Simulation summary

Compound & Space group & Theory & Result & measured \\
\hline
NiF$_{3}$ (nickel trifluoride) & No. 15 & r²SCAN+U & E$_{form}$ -1.83 eV/atom & - \\
CdSe$_{2}$O$_{5}$ & No. 15 & DFT-PBE & net magnetization 0.00 μB/atom & - \\
Zn$_{3}$BeSe$_{4}$ & No. 215 & hybrid DFT (HSE06) & calculated energy band gap 2.93 eV & - \\
tetragonal lithium metaborate & - & G₀W₀@r²SCAN, before the exciton & calculated QP gap E$_{g}$ (G₀W₀, no e–h interaction) 10.83 eV & - \\
Ni3Sn & Fm-3m & DFT (r2SCAN) & average volume per atom 12.6 A^3/atom & volume = 13.37 Å³/atom (diffraction) \\
FeZrF$_{6}$ & No. 71 & PBEsol+U+V & d-orbital contribution to the valence band maximum from PBEsol+U+V 84 %; mean linear-response U 7.45 eV; linear-response inter-site V averaged over the ligands 1.46 eV & - \\
FeAlO$_{2}$(OH)$_{2}$ & No. 9 & r²SCAN+U & average volume per atom 7.7 A^3/atom & - \\
CaCu5-type EuCu$_{5}$ & - & DFT (r2SCAN) & density ρ 8.58 g cm⁻³; E$_{compound}$ − E$_{competing}$ phases -40 meV per atom; cohesive energy 3.72 eV/atom; density of states at the Fermi level 0.55 per eV per atom & - \\
Mn$_{5}$FeAl$_{2}$ & No. 115 & r²SCAN+rVV10 & average volume per atom 12.9 A^3/atom & - \\
LiTbMgHg$_{4}$ & No. 119 & DFT (r2SCAN) & E$_{compound}$ − E$_{competing}$ phases 34 meV per atom; density of states at the Fermi level 0.29 per eV per atom & - \\
Ni$_{2}$V$_{4}$O$_{13}$ & No. 12 & r²SCAN+U & average volume per atom 13.8 A^3/atom & - \\
HgBr (mercurous bromide) & No. 139 & hybrid DFT (HSE06) & calculated energy band gap 2.89 eV & - \\